DFT results

SiGe3N4O2 (P1, no. 1), Se(N) (site 2 of 4), 1 in 12 / DFT (PBE) / lattice constant a: 5.183 Å / lattice constant b: 5.648 Å / lattice constant c: 5.503 Å / mean distance from the doped site to its 3 nearest neighbours: 2.398 Å / change in volume per atom: 4.003 %
wurtzite MgTe (P63mc), under -0.75% of biaxial strain in the (0001) plane / DFT (PBE) / lattice constant a: 4.572 Å / lattice constant c: 7.547 Å; vs experiment: unstrained MgTe (P63mc): a = 4.54, c = 7.395 Å